{"formula": "2H-AgGaO2", "sg": "P63/mmc", "xc": "revPBE+D3(BJ)", "calculated smallest direct gap [eV]": 1.909, "expt.": "AgGaO2 (β, cristobalite structure, Pna21): band gap = 2.18 eV"}
{"formula": "cubic Tl3CrO3", "sg": "I-43m", "xc": "PBE+U", "volume [Å³ per atom]": 27}
{"formula": "trigonal CoPt2Ni", "sg": "P3m1", "xc": "EAM (force field)", "volume [Å³ per atom]": 13}
{"formula": "orthorhombic ordered Si0.5Ge0.5", "sg": "Pmma", "case": "(100) biaxial strain, ε = +2.4%", "xc": "PBEsol", "lowest optical phonon at the zone centre (negative if imaginary) [cm⁻¹]": 99.39}
{"formula": "monoclinic ordered NbAs0.25P0.75", "sg": "C2", "xc": "r2SCAN", "remark": "doubtful", "density of states within about 0.2 eV of the Fermi level [states/eV per atom]": 0.107}
{"formula": "triclinic ordered Ga0.625Al0.375P0.5As0.5", "sg": "P1", "case": "fixed In5Al3P4As4 cell", "xc": "SevenNet-l3i5+D3(BJ) (machine-learned potential)", "remark": "without LO-TO splitting", "highest zone-center phonon [cm⁻¹]": 342}
{"formula": "rhombohedral TiBiFe2O6", "sg": "R3", "case": "+0.8% [1-100] uniaxial strain", "xc": "PBEsol", "remark": "not the ground state", "volume [Å³ per atom]": 11}
{"formula": "orthorhombic HfWTi2O8", "sg": "Imm2", "xc": "r2SCAN", "largest spin moment on one atom [μB]": 1.110}
{"formula": "Mg6MnO8", "sg": "Fm-3m", "xc": "PBE", "formation energy [eV per atom]": -2.5}
{"formula": "tetragonal LiAg3Cl2Br2", "sg": "P4mm", "case": "+2% [100] uniaxial strain", "xc": "PW91", "calculated band gap [eV]": 0.9}
{"formula": "tetragonal PbAl2HfO6", "sg": "I-42m", "xc": "r2SCAN", "calculated smallest direct gap [eV]": 3.653}
{"formula": "monoclinic VPtTe4", "sg": "P2/m", "case": "+1.5% [001] uniaxial strain", "xc": "PBEsol", "magnetic moment [μB per atom]": 0.3}
{"formula": "ScGaN2", "sg": "I41/amd", "xc": "MACE-MPA-0 (machine-learned potential)", "volume [Å³ per atom]": 11}
{"formula": "monoclinic HfVTe4", "sg": "P2/m", "xc": "WC", "remark": "doubtful: it includes the strain energy of another functional's geometry", "formation energy [eV per atom]": -0.5}
{"formula": "HfGeSiO6", "sg": "P2", "xc": "HSE06@PBE", "calculated band gap [eV]": 6.1}
{"formula": "monoclinic ordered Hf0.25Ti0.75O2", "sg": "C2/m", "case": "uniaxially strained by +3% along [010], zero transverse strain", "xc": "PBEsol", "mean distance to the nearest neighbour [Å]": 1.986, "shortest distance from Hf to its first shell of neighbours [Å]": 2.068, "longest distance from Hf to its first shell of neighbours [Å]": 2.083}
{"formula": "rhombohedral Nb4TiCN4", "sg": "R3m", "xc": "PBE", "volume [Å³ per atom]": 11}
{"formula": "hexagonal ScTlS2", "sg": "P63/mmc", "case": "(10-10) biaxial strain, ε = +2%", "xc": "PBEsol", "static dielectric constant": 34}
{"formula": "monoclinic MoV3O8", "sg": "Cm", "case": "external pressure of 3 GPa", "xc": "r2SCAN", "lattice constant a [Å]": 12.28, "lattice constant b [Å]": 3.686, "lattice constant c [Å]": 6.365, "density [g/cm³]": 4.637, "mean distance to the nearest neighbour [Å]": 1.804, "shortest distance from Mo to its first shell of neighbours [Å]": 1.915}
{"formula": "MgZnSe2", "sg": "P3m1", "case": "-0.8% biaxial strain in the (0001) plane", "xc": "PET-OMAD-S+D3(BJ) (machine-learned potential)", "energy relative to the unstrained cell [meV/atom]": 0.917, "mean in-plane stress, positive in tension [GPa]": -0.800}
{"formula": "trigonal ordered MoS1.25Se0.25Te0.5", "sg": "P3m1", "xc": "PBE+D3(BJ)", "volume [Å³ per atom]": 19}
{"formula": "trigonal HfSi5C6", "sg": "P3m1", "xc": "GFN1-xTB (tight binding)", "volume [Å³ per atom]": 12}
{"formula": "orthorhombic WPO5", "sg": "Pnma", "xc": "PBE", "remark": "doubtful: it includes the strain energy of another functional's geometry", "formation energy [eV per atom]": -2.1}
{"formula": "orthorhombic B3As2Sb", "sg": "Imm2", "xc": "WC", "calculated band gap [eV]": 0.8}
{"formula": "rhombohedral Sn4Ge5C", "sg": "R3m", "xc": "PET-MAD-S 1.6 (machine-learned potential)", "lowest optical phonon at the zone centre (negative if imaginary) [cm⁻¹]": 29.11}
{"formula": "tetragonal ordered Ti0.5Zr0.5O2", "sg": "P-4m2", "case": "fixed HfZrO4 cell", "xc": "optB86b-vdW", "calculated band gap [eV]": 2.0, "expt.": "unstrained Ti0.5Zr0.5O2 (alloy, Pbcn): band gap = 3.65 eV (diffuse reflectance at room temperature)"}
{"formula": "rhombohedral FeIr", "sg": "R-3m", "case": "(0001) biaxial strain, ε = -1.5%", "xc": "PBEsol", "remark": "doubtful: the average over energy may be far from the value at the Fermi level itself, and can even change the other way", "density of states within about 0.4 eV of the Fermi level [states/eV per atom]": 0.899}
{"formula": "rhombohedral TaSi4CGe4", "sg": "R3m", "xc": "r2SCAN", "volume [Å³ per atom]": 20}
{"formula": "monoclinic MgZn5S3Se3", "sg": "Pm", "xc": "MACE-MPA-0 (machine-learned potential)", "bulk modulus [GPa]": 59}
{"formula": "trigonal Pb2MgSe2Te", "sg": "P-3m1", "case": "uniaxially strained by +2.4% along [0001], zero transverse strain", "xc": "PBEsol", "calculated band gap [eV]": 0.3}
{"formula": "cubic TiSe2", "sg": "Pa-3", "case": "external pressure of 2 GPa", "xc": "r2SCAN", "density of states within about 0.4 eV of the Fermi level [states/eV per atom]": 0.573}
{"formula": "cubic HfCu", "sg": "Pm-3m", "xc": "r2SCAN", "density of states within about 0.2 eV of the Fermi level [states/eV per atom]": 1.515, "mean Fermi velocity [10⁵ m/s]": 2.539}